First-principles data

- MnIn2I8 (C2/m): r2SCAN+U+rVV10 largest spin moment within a sphere 4.63 μB
- K3HgNp2O9 (P-3m1): DFT (r2SCAN) volume 16 Å³ per atom
- Ba2Ag3SnSb4 (P-4m2): r2SCAN+rVV10 plasma frequency 4.33 eV, rms Fermi velocity 9.50 ×10⁵ m/s, resistivity times mean free path 26.9 ×10⁻¹⁶ Ω m², lowest plasma frequency 0.78 eV, highest plasma frequency 5.27 eV, resistivity times mean free path along best axis 18.4 ×10⁻¹⁶ Ω m²
- SrLa2Te3 (P-3m1): r2SCAN+rVV10 plasma frequency 2.61 eV, rms Fermi velocity 4.46 ×10⁵ m/s, resistivity times mean free path 34.7 ×10⁻¹⁶ Ω m², lowest plasma frequency 1.28 eV, highest plasma frequency 3.06 eV, resistivity times mean free path along best axis 25.6 ×10⁻¹⁶ Ω m²
- Ta4VMo (P4/mmm): DFT (r2SCAN) log moment slope with log volume 4.06, hydrostatic bulk modulus 198 GPa
- Fe5Rh3 (Cmmm): DFT (r2SCAN) net magnetic moment 2.3 μB per atom
- Cs4HfSe4 (I-42m): r2SCAN+rVV10 shifted to the HSE06 gap onset of direct absorption at 1 per μm 3.71 eV, calculated onset above band gap 0.02 eV, onset of direct absorption at 10 per μm 4.11 eV, direct absorption at 589 nm 0.00 per μm, efficiency of an ideal solar cell 0.5 μm thick by direct absorption 0.5 %
- KGaF4 (Cmcm): DFT (r2SCAN) electrons per atom (filled shells, K 3p) 6.0, band centre from the valence band top (filled shells, K 3p) -8.85 eV, electrons per atom (filled shells, Ga 4s) 0.4, band centre from the valence band top (filled shells, Ga 4s) -5.01 eV, electrons per atom (filled shells, Ga 4p) 0.6, band centre from the valence band top (filled shells, Ga 4p) -2.90 eV
- Na(BF4)2 (C2/m): r2SCAN+rVV10 nearest neighbours (B–F) 1.37 Å, nearest neighbours (Na–F) 2.29 Å
- Mn4Co8Ge3Si (R-3m): DFT (r2SCAN) mean Bader basin volume (Mn) 9.8 Å³, mean Bader basin volume (Co) 11.4 Å³, mean Bader basin volume (Ge) 13.1 Å³, mean Bader basin volume (Si) 11.9 Å³
- Sr4YIn5 (P4/mmm): DFT (r2SCAN) absorption of a small sphere in water (400 to 700 nm) 24 μm²/μm³, absorption of a small sphere in water (700 to 1350 nm) 7.1 μm²/μm³
- Y4Cu3Ag (Pmmm): DFT (r2SCAN) mean Bader basin volume (Y) 16.9 Å³, mean Bader basin volume (Cu) 25.5 Å³, mean Bader basin volume (Ag) 28.6 Å³
- EuRu2As2 (I4/mmm): DFT (r2SCAN) absorption of a small sphere in water (400 to 700 nm) 17 μm²/μm³, absorption of a small sphere in water (700 to 1350 nm) 6.6 μm²/μm³
- RbTl2BSe3 (P21/m): r2SCAN+rVV10 distance to the next valence band 0.35 eV
- double perovskite Cs2TlAgCl6: hybrid DFT (HSE06) calculated band gap 0.7 eV [measured: band gap = 2.0 eV]
- CaLa2Au8 (C2/m): DFT (r2SCAN) elastic constant (C44) 14.1 GPa, elastic constant (C55) 29.2 GPa, elastic constant (C66) 21.9 GPa, elastic constant (C15) -13.6 GPa, elastic constant (C25) 1.7 GPa, elastic constant (C35) -16.6 GPa
- Na2MnGeF6 (R3): r2SCAN+U formation energy -2.7 eV per atom
- Zr3Cu4Si2 (P-62m): DFT (r2SCAN) volume 15 Å³ per atom [measured: volume = 15.55 Å³/atom (diffraction)]
- La2Os2Ge2C (C2/m): DFT (r2SCAN) unscreened plasma energy of free electrons 2.48 eV, least unscreened plasma energy over polarisations 1.97 eV, lowest plasmon 14.92 eV, sunlight absorbed by an opaque piece 54 %, daylight through a 10 nm film 29 %, width of hyperbolic range 0.00 eV
- Ba3PaPu2O9 (C2/m): r2SCAN+U formation energy -3.5 eV per atom
- Ta2Pt9Cu (P4/mmm): DFT (r2SCAN) quadrupole coupling size (Cu) 10.9 MHz, highest NQR line (Cu) 5.43 MHz
- SrScNi10 (Pmmm): DFT (r2SCAN) field gradient Vzz (Sr) 4.78 ×10²¹ V/m², field gradient's asymmetry (Sr) 0.22, quadrupole coupling size (Sr) 35.2 MHz, highest NQR line (Sr) 5.85 MHz, field gradient Vzz (Sc) 3.84 ×10²¹ V/m², field gradient's asymmetry (Sc) 0.17
- BeCdSn2P4 (I-4): GW (G₀W₀@r2SCAN) calculated least direct gap 1.65 eV, quasiparticle weight at valence top 0.77, quasiparticle weight at conduction bottom 0.78, calculated band gap with spin-orbit coupling 1.62 eV, calculated least direct gap with spin-orbit coupling 1.62 eV
- Hf4Au2CN (P-3m1): DFT (r2SCAN) colour CIELAB (L*) 73, colour CIELAB (a*) 9, colour CIELAB (b*) -1, colour CIELAB (C*) 9